DFT results

r2SCAN+rVV10 run on Ba₂Zn₂TiN₄ (barium zinc titanium nitride) (P4₂/mcm) finished: atomic volume = 15.7 Å^3/atom
GGA-PBE run on Y2MgSe4 (Fd-3m) finished: atomic volume = 28.5 Å^3/atom
optB86b-vdW run on Cs3TlPoS (P-1) finished: atomic volume = 42.9 Å^3/atom
r²SCAN run on Cs₃Pd₆Se₈ (cesium palladium selenide) (Amm2) finished: atomic volume = 31.0 Å^3/atom
r2SCANh run on CaCo₄O₅ (calcium cobalt oxide) (Pbcn) finished: atomic volume = 12.6 Å^3/atom
r²SCAN run on Cs-Au-Sn compound Cs₂AuSn (P4̄2m) finished: atomic volume = 44.5 Å^3/atom
r²SCAN run on LiURuO6 (P-31c) finished: atomic volume = 11.4 Å^3/atom
r²SCAN run on RbCdInF6 (Ima2) finished: atomic volume = 19.9 Å^3/atom
GGA-PBE run on Fe₆GaAs (iron gallium arsenide) (P4/mmm) finished: atomic volume = 11.8 Å^3/atom
r2SCAN+D4 run on GaGe2Br7 (P-1) finished: atomic volume = 32.8 Å^3/atom
r²SCAN run on CdS₂ (cadmium sulfide) (Pnnm) finished: atomic volume = 21.8 Å^3/atom
GGA-PBE run on Zr-Ni-Ga compound Zr₃Ni₈Ga₅ (Pm3̄m) finished: atomic volume = 13.9 Å^3/atom
GGA-PBE run on Lu₂UO₆ (lutetium uranium oxide) (P4₂/mnm) finished: atomic volume = 14.5 Å^3/atom
r2SCAN+rVV10 run on C₈P₂O₅ (R32) finished: atomic volume = 13.8 Å^3/atom
r2SCAN+U run on Co₂NaSbO₆ (Fdd2), ISPIN = 1 finished: atomic volume = 10.7 Å^3/atom
r2SCAN+U run on Tl₃TiF₆ (thallium titanium fluoride) (Immm) finished: atomic volume = 19.6 Å^3/atom
GGA-PBE run on Tm2Sc3S5 (R-3m) finished: atomic volume = 18.7 Å^3/atom
r2SCAN+rVV10 run on Th3Pt3As4 (Imm2) finished: atomic volume = 22.0 Å^3/atom
r²SCAN run on Bi₂O₅Se (Cmc2₁) finished: atomic volume = 15.3 Å^3/atom; vs lab value: Bi2O5Se (Aem2): volume = 15.91 Å³/atom (293 K, diffraction)
r²SCAN run on HoNi2Si2 (I4/mmm) finished: atomic volume = 14.6 Å^3/atom; vs lab value: volume = 14.77 Å³/atom (diffraction)
r2SCAN+U+rVV10 run on V2Br5Cl (Cm) finished: atomic volume = 27.1 Å^3/atom
GGA-PBE run on BiScSe3 (Pnma) finished: atomic volume = 25.2 Å^3/atom
r2SCAN+U+rVV10 run on CrFeO₄Br (Imm2) finished: atomic volume = 16.8 Å^3/atom
r²SCAN run on Co₂AlSi (cobalt aluminum silicide) (Fm3̄m) finished: atomic volume = 10.8 Å^3/atom
r2SCAN+rVV10 run on K₂Ra₂V₃F₁₂ (potassium radium vanadium fluoride) (R3̄m) finished: atomic volume = 14.5 Å^3/atom
PBE+D3 run on AsF₃ (arsenic trifluoride) (Pnma) finished: atomic volume = 17.2 Å^3/atom
r2SCAN+U+rVV10 run on Cs₂LiMoCl₆ (cesium lithium molybdenum chloride) (Imm2) finished: atomic volume = 27.4 Å^3/atom
r2SCAN+rVV10 run on PbTaSe₂ (lead tantalum selenide) (P6̄m2) finished: atomic volume = 24.1 Å^3/atom; vs lab value: volume = 23.96 Å³/atom (diffraction)
r²SCAN run on Ba₂ScPaO₆ (barium scandium protactinium oxide) (P4/mmm) finished: atomic volume = 15.8 Å^3/atom
r2SCAN+rVV10 run on Cs₃CuO₃ (cesium copper oxide) (Cmcm) finished: atomic volume = 24.2 Å^3/atom
r²SCAN run on UNF (P4/nmm) finished: atomic volume = 14.7 Å^3/atom
r²SCAN run on AgCuF₃ (silver copper fluoride) (C2/c) finished: atomic volume = 12.4 Å^3/atom